Simulation summary

* HfGeTi₂O₈ [P2], biaxially strained by +1.2% in the (001) plane: GLLB-SC calculated lowest direct band-gap energy E_dir 4.905 eV
* tetra-auricupride (AuCu), biaxially strained by +2% in the (001) plane: EAM (force field) mean atomic volume 14.4 Å^3/atom [experimental value: unstrained AuCu (P4/mmm): volume 14.39 Å³/atom (diffraction)]